DFT-LDA gives Pb₄SSeTe₂ in C2/m, no. 12 (under uniaxial strain of -0.75% in the [100] direction) a volume of 29.2 Å³/atom.
DFT-LDA predicts that rutile O₂V in P4₂/mnm, no. 136 has a volume of 9.3 Å³/atom. When it is measured, the volume is 9.77 Å³/atom (diffraction).
MACE-MPA-0+D3(BJ) (machine-learned potential) predicts that Al₂B₂O₇Sr in R32, no. 155 has a volume of 14.1 Å³/atom. In experiments on it, the volume is 13.84 Å³/atom (diffraction).
PET-MAD-S 1.6 (machine-learned potential) predicts that O₆PtSr₂Te in I4/m, no. 87 (external pressure of 4 GPa) has a volume of 13.2 Å³/atom.